{"formula": "SnZnS2", "sg": "Pm", "case": "-1% uniaxial strain along [100]", "xc": "rVV10", "longest distance from Sn to its first shell of neighbours [Å]": 2.706, "mean transverse strain [%]": 0.165}
{"formula": "YInN2", "sg": "R-3m", "case": "on the lattice of ScInN2", "xc": "LDA (VWN)", "calculated band gap [eV]": 1.98}
{"formula": "VOBr", "case": "two-dimensional structure", "xc": "DFT (r2SCAN)", "mean distance to the nearest neighbour [Å]": 2.155, "height between the outermost atoms [Å]": 5.499, "lattice constant a [Å]": 3.427, "lattice constant b [Å]": 3.773, "mean distance from the V site to its 4 nearest neighbours [Å]": 2.039}
{"formula": "Co2PtAl4", "sg": "Cm", "xc": "r2SCAN+rVV10", "remark": "doubtful: it includes the strain energy of another functional's geometry", "energy of formation [eV/atom]": -0.53}
{"formula": "Ga4SeS3", "sg": "P3m1", "xc": "GW (G0W0 from PBEsol)", "calculated smallest direct gap [eV]": 2.302}
{"formula": "ReO3-type WO3", "case": "-1.5% biaxial strain in the (001) plane", "xc": "PET-OMat-S (machine-learned potential)", "volume [Å³/atom]": 13.9, "measured": "unstrained WO3 (P21/c): volume = 13.24 Å³/atom (diffraction)"}
{"formula": "NbSiC2", "sg": "R3m", "xc": "PET-MAD-S 1.6 (machine-learned potential)", "energy of formation [eV/atom]": -0.02}
{"formula": "GeSb2S4", "sg": "R3m", "case": "-2.4% biaxial strain in the (0001) plane", "xc": "DFT-LDA", "energy relative to the unstrained cell [meV/atom]": 9.077, "mean in-plane stress, positive in tension [GPa]": -2.695}